First-principles data

Crystal & Space group & Case & Theory & Remark & Result & experimental value \\
\hline
Ru₃Fe & P6₃/mmc, #194 & - & PET-OMat-S (machine-learned potential) & without LO-TO splitting & top zone-centre optical mode 255 cm-1 & - \\
lonsdaleite-type Sn & - & - & PET-OMAD-S (machine-learned potential) & - & volume per atom 34.8 A^3/atom & Sn (I41/amd): volume = 27.06 Å³/atom (298 K, diffraction) \\
Al3SbP2 & Cc & neutral P vacancy (site 2 of 2), 36-atom cell, from the pure elements & LDA & doubtful: it includes the strain energy of another functional's geometry & E_f 4.19 eV & - \\
NiAgCu2 & I-4m2 & (100) surface, 3.7 Å film & LDA & doubtful: it includes the strain energy of another functional's geometry & surface energy 1.80 J m⁻² & - \\
Cu2HgZn & Pmmm & (110) surface, 6.4 Å film & PBE & - & density of states N(E) averaged over approximately E_F ± 0.2 eV 0.268 states/eV per atom & - \\
ZrTiN2 & P4/mmm & (110) surface, 4.4 Å film & PBEsol & - & average distance from each atom to its closest neighbor 2.107 Å; z_max − z_min of the slab's atomic positions 2.244 Å; shortest interatomic contact 2.054 Å & - \\
SnSSe & Cm, #8 & ultrathin sheet, 2 ML & HSE06@PBE & doubtful & electron affinity 5.16 eV & - \\
Ga₂SeS & P3̄m1, #164 & ultrathin sheet, 1-layer & HSE06@PBE & - & theoretical minimum direct energy gap 3.240 eV & - \\
TiAuAg2 & P4/mmm & - & SevenNet-0 (machine-learned potential) & doubtful: it relaxed to a cell whose proportions differ from the given one's by over 8% & volume per atom 17.7 A^3/atom & - \\
RuPtO4 & Cmmm & neutral O vacancy (next to 1 Pt and 2 Ru), 24-atom cell & PBEsol & - & average outward relaxation of the first-neighbor shell around the defect -0.129 Å; maximum displacement of a host atom from its unrelaxed position 0.259 Å & - \\
FeMnNi₂ & P4/mmm, #123 & (110) surface, d_slab = 5.6 Å & PBE & - & average distance from each atom to its closest neighbor 2.470 Å; z_max − z_min of the slab's atomic positions 4.144 Å; shortest interatomic contact 2.429 Å & - \\
GaInPAs & Pmm2, #25 & lead on the indium site (Pb_In), doped at 1 in 8, biaxially strained by -1% in the (001) plane (tetragonal {001}) & PBE & - & cell length a 4.070 Å; b-axis length 4.097 Å; unit-cell parameter c 6.008 Å; average of the 4 shortest interatomic distances from the doping site 2.732 Å; volume change per atom 1.190 % & - \\
Sn₃GeO₄ & P2₁, #4 & ultrathin sheet, 2 ML & revTPSS & doubtful & electron affinity 2.91 eV & - \\
B1 CsCl & - & (110) surface, d_slab = 14.6 Å & HSE06 & - & theoretical E_g 5.43 eV & bulk CsCl (Pm-3m): band gap = 8.1 eV \\
MnVB & Fmmm, #69 & - & PBE & - & theoretical E_g 0.00 eV & - \\
Al₃As₂P & Cc, #9 & - & PBEsol & doubtful & effective mass of electrons 0.31 m₀ & - \\
ZrOs2 & P63/mmc & neutral Zr-on-Os antisite (6-fold site), 36-atom cell, Os-rich & PBE & - & E_f 1.89 eV & - \\
Cu₂BaAs₂ & I4/mmm, #139 & - & SevenNet-0 (machine-learned potential) & - & ΔE_f -0.54 eV per atom & - \\
AuBr & Fddd & Te substituting for Br, under +2% of biaxial strain in the (110) plane, 1 in 16 & r2SCAN & - & total spin magnetic moment of the cell 1 μ_B; max. atomic spin moment m_s 0.306 μ_B & - \\
IrPd2NiGe2 & P-4m2 & (001) surface, 12.9 Å film & PBE & - & surface energy 1.16 J m⁻² & - \\
MgSnCTe & - & (11-20) film, about 8 Å thick (on the ordered crystal's own axes) & PBE & - & ionization potential (IP) 4.54 eV & - \\
TiNbO4 & Cmmm & (010) surface, 6.8 Å film & PBE & doubtful: it includes the strain energy of another functional's geometry & surface energy 0.52 J m⁻² & - \\
Cd₂Au₃ & C2/m, #12 & - & PBE & - & density of states N(E) averaged over approximately E_F ± 0.2 eV 0.267 states/eV per atom & - \\
W₂S₃Se & P3m1, #156 & phosphorus on the sulfur site (P_S) (site 3 of 3), 1 in every 12 substituted & r2SCAN+D3(BJ)-ATM & - & substitution energy E_sub 1.83 eV & - \\
CsLuS2 & P63/mmc & (11-20) surface, 9.9 Å film & rSCAN & doubtful: it includes the strain energy of another functional's geometry & surface energy 0.58 J m⁻² & - \\
Sb₂S₃ & C2/m, #12 & - & r2SCAN+D3(BJ) & doubtful: it includes the strain energy of another functional's geometry & ΔE_f -0.33 eV per atom & Sb2S3 (amorphous): formation enthalpy = -0.3053 eV/atom (298 K, orange) \\
AlBN₂ & P3m1, #156 & (112̄0) surface, d_slab = 10.0 Å & PBEsol & - & average distance from each atom to its closest neighbor 1.599 Å; z_max − z_min of the slab's atomic positions 8.879 Å; shortest interatomic contact 1.442 Å & - \\
Hf3CN2 & P6322 & Se substituting for N (site 1 of 2), 25% Se & optB88-vdW & - & density of states N(E) averaged over approximately E_F ± 0.4 eV 0.234 states/eV per atom & - \\
HfTi2C3 & Immm & - & PBEsol & - & ΔE_f -0.91 eV per atom & - \\
Ti₃CN₂ & P2₁/m, #11 & neutral vacant titanium site (Va_Ti) (next to 2 C and 4 N), 24 atoms per supercell & LDA & - & density of states N(E) averaged over approximately E_F ± 0.4 eV 0.246 states/eV per atom & - \\
BaPbH6 & R-3m & (11-20) surface, 3.6 Å film & PBEsol & - & z_max − z_min of the slab's atomic positions 2.604 Å; shortest interatomic contact 1.926 Å & - \\
TeO₃ & Pnma, #62 & (100) surface, d_slab = 5.3 Å & SevenNet-l3i5 (machine-learned potential) & - & surface energy 1.01 J m⁻² & - \\